First-principles data

compound	space group	system	theory	remark	highest-frequency Γ mode without LO–TO splitting [cm-1]	experimental value
CsAgS	P6̄m2	-	DFT-PBEsol	without LO-TO splitting	205	-
cubic BaFeO₃	Pm3̄m	biaxial ε∥ = +2.4%, (111) plane	PET-OMat-S (machine-learned potential)	without LO-TO splitting	406	-
D019 Ni₃Sn	-	biaxial ε∥ = +1.6%, (0001) plane	DFT-PBEsol	without LO-TO splitting	276	-
WRu4Al3	I4/mmm	-	SevenNet-l3i5 (machine-learned potential)	without LO-TO splitting	283	-
Ca2CrSbO6	C2/m	-	DFT-PBEsol	without LO-TO splitting	722	-
CuHg₂GaTe₃S	Cm	-	DFT (r2SCAN)	without LO-TO splitting	287	-
BaCaCu₂P₂	P3̄m1	-	PET-OMat-S (machine-learned potential)	without LO-TO splitting	251	-
CoGe2	Cmce	+3% biaxial strain in the (100) plane, other dimensions held	DFT (r2SCAN)	without LO-TO splitting	264	-
FeCo₄Ni	P3m1	-	DFT (r2SCAN)	without LO-TO splitting	305	-
SrO (strontia)	P6₃/mmc	-	vdW-DF2	without LO-TO splitting	321	SrO (Fm-3m): highest zone-centre phonon = 227 cm⁻¹ (infrared dielectric response)
GaN (gallium(III) nitride)	P4₂/mnm	-	DFT-PBEsol	without LO-TO splitting	730	GaN (F-43m): highest zone-centre phonon = 552 cm⁻¹
FrK₂I₂Br	Cm	-	DFT-PBEsol	without LO-TO splitting	132	-